InBiTe2 in #160, (11-20) face, 8.8 Å slab / LDA / electron affinity: 3.87 eV
HfWS2Te2 in #8 / rev-vdW-DF2 / volume: 23.3 Å³ per atom
Fe3Al2B2 in #65, (100) face, 4.3 Å slab / SevenNet-0 (machine-learned potential) / surface energy: 2.65 J/m²
Ti2Ta2C3 in C2/m, (001) surface, 5.2 Å film / PBEsol / density of states within about 0.2 eV of the Fermi level: 0.822 states/eV per atom
SrTa2O6 in #12 / r2SCAN+rVV10 / volume: 14.5 Å³ per atom; vs measured: SrTa2O6 (Pnma): volume = 13.12 Å³/atom (diffraction)
Zr3Ge in #1, V_Zr^0 (4-fold site), supercell of 32 atoms / HSE06 / density of states within about 0.4 eV of the Fermi level: 0.758 states/eV per atom
MgAu6Ag in #187, Cd_Au (site 2 of 2), on 1 of 18 sublattice sites / PBEsol (remark: doubtful) / density of states within about 0.4 eV of the Fermi level: 0.323 states/eV per atom
In2Ga2As3Sb in #8, (010) face, 4.2 Å slab / r²SCAN / ionization energy: 5.34 eV
CaY4Pt5, film, in (101) orientation,, parent-cubic {510} orientation, with a thickness of about 10 Å / BLYP / work function: 2.81 eV
Y3C2 in #166, (11-20) face, 5.4 Å slab / HSE06 / density of states within about 0.2 eV of the Fermi level: 0.189 states/eV per atom
SnGe3 in P-1, Pb substituting for Sn (next to 2 Ge and 2 Sn), 1 in 8 / HSE06 / density of states within about 0.4 eV of the Fermi level: 0.056 states/eV per atom
HfTiCr6C4N4 in #2 / SevenNet-l3i5 (machine-learned potential) / formation energy: -0.41 eV per atom